DFT results

formula, space group, case, functional, result, measured
fcc Ir, Fm-3m, -, "r²SCAN, Reuss's bound at 300 K", bulk modulus 366 GPa, "bulk modulus = 371 GPa (fcc, 298 K, annealed)"
rock salt YbS, -, -, PBE0, calculated least direct gap 1.94 eV, -
Ni2MnGa, "Fm-3m, no. 225", -, HSE, volume 12.6 Å³ per atom, -
Ni2Si, Pnma, -, PBE0, isotropic shear modulus 80.6 GPa; isotropic Young's modulus 214 GPa; isotropic Poisson's ratio 0.328; elastic constant C11 208 GPa; elastic constant C12 180 GPa; elastic constant C13 156 GPa, Young's modulus = 160.88 GPa
mullite-type BiMn2O5, -, -, B3LYP, lattice constant a 7.725 Å; lattice constant b 8.573 Å; lattice constant c 5.782 Å, "a = 7.54, b = 8.534, c = 5.766 Å (diffraction, on the paper's own axes)"
orthorhombic As2O5, -, -, BLYP, volume 13.3 Å³ per atom, volume = 12.07 Å³/atom (diffraction)
beta-Ti3Au, "Pm-3n, no. 223", -, r²SCAN+D3, spin moment of Ti 0.26 μB, -
Be2SiO4, R-3, -, HSE06+D3, electronic permittivity 2.71, -
rock salt AgBr, "Fm-3m, no. 225", -, r²SCAN+rVV10, cohesive energy 2.76 eV per atom, cohesive energy = 118.7 kcal/mol (NaCl type)
Yb2Ti2O7, Fd-3m, -, vdW-DF3-opt2, lattice constant a 10.047 Å, "a = 10.03 Å (cubic pyrochlore, 300 K, powder X-ray diffraction)"
NiO, Fm-3m, -, vdW-DF2, lattice constant a 4.303 Å, a = 4.18 Å
Y3Fe5O12, Ia-3d, -, vdW-DF2, calculated least direct gap 0.67 eV, band gap = 2.8 eV
SiS2-type BeCl2, -, -, HSE, lattice constant a 6.053 Å; lattice constant b 11.070 Å; lattice constant c 5.226 Å, "a = 5.285, b = 9.807, c = 5.227 Å (diffraction, on the paper's own axes)"
bismoclite (BiOCl), -, structure relaxed with r2SCAN+rVV10, HSE, calculated least direct gap 4.12 eV, "smallest direct gap = 3.5 eV (298 K, optical absorption)"
CsCl-type CsBr, "Pm-3m, no. 221", -, GGA-PBEsol, isotropic shear modulus 9.49 GPa; isotropic Young's modulus 23.7 GPa; isotropic Poisson's ratio 0.250; elastic constant C11 31.2 GPa; elastic constant C12 8.2 GPa; elastic constant C13 8.2 GPa, "shear modulus = 8.8 GPa (cubic, 293 K, polycrystal average from single-crystal data), Young's modulus = 22 GPa, Poisson's ratio = 0.26 (cubic, polycrystal, 293 K), C11 = 31 GPa (CsCl structure, single crystal, 298 K, adiabatic, ultrasonic), C12 = 7.8 GPa (single crystal, 298 K, adiabatic)"
CuNb3O8, "P2_1/c, no. 14", -, vdW-DF2, volume 12.6 Å³ per atom, volume = 11.67 Å³/atom (diffraction)